DFT results

optB86b-vdW predicts that Ta2Co3Cu (No. 166) (+4.5% shear strain between [0001] and [1-100]) has a theoretical band-gap energy of 0.00 eV.

DFT-r2SCAN gives Mg2Te3O (No. 4) (remark: without LO-TO splitting) a highest Γ-point phonon frequency of 681 cm-1.

DFT-HSE06 gives α-Ti (+2% uniaxial strain along [0001], other dimensions held) a theoretical band-gap energy of 0.00 eV. In the lab, unstrained Ti (P63/mmc) shows a band gap of 0 eV (a metal, no gap).

DFT-HSE06 predicts that KLiGeF6 (No. 149) has a theoretical direct band gap of 8.919 eV.

DFT (LDA) gives SrHOI (No. 186) (-3% biaxial strain in the (0001) plane) a low-frequency dielectric constant of 7.4.

r²SCAN+rVV10 predicts that Zr3O (P6322) has a volume per atom of 17.8 Å³/atom. When Zr3O (R-3c) is measured, the volume is 17.83 Å³/atom (diffraction).

DFT-PBEsol predicts that Mn2OsSi (No. 47) (+1.2% biaxial strain in the (100) plane) (remark: doubtful) has a maximum distance from Os to its first-shell neighbors of 2.523 Å and a strain component in the direction normal to (100) of -1.048 %.

DFT-r2SCAN predicts that Mg2Cd3ZnTe6 (No. 115) has a lowest optical phonon frequency at Γ (imaginary shown as negative) of 27.55 cm-1, an average lattice thermal conductivity at 300 K of 5.058 W/(m K), a lattice thermal conductivity perpendicular to the c axis at 300 K of 5.564 W/(m K), a lattice thermal conductivity κL along c at 300 K of 4.046 W/(m K) and a directionally averaged lattice thermal conductivity at 300 K without isotope scattering of 5.168 W/(m K).

DFT-r2SCAN predicts that HfNbV2C4 (No. 25) (on the lattice of HfNbTi2C4) has a mean distance to the closest neighbouring atom of 2.170 Å and a ⟨dNN⟩ (V site, 6-fold coordination) of 2.193 Å.

AM05 gives MoAu3 (No. 59) a density of states within about 0.2 eV of the Fermi energy of 1.035 states/eV per atom, a near-EF spin polarization of 46.00 % and a maximum spin magnetic moment on a single atom of 0.687 Bohr magnetons.

DFT-PBEsol predicts that FrRb2TaO4 (I-42m) (-2% biaxial strain in the (001) plane) has a volume per atom of 23.3 Å³/atom.

PET-OMat-S (machine-learned potential) predicts that Heusler YCu2In (No. 225) has a volume per atom of 18.2 Å³/atom. Experiment gives YCu2In (Fm-3m) a volume of 17.98 Å³/atom (diffraction).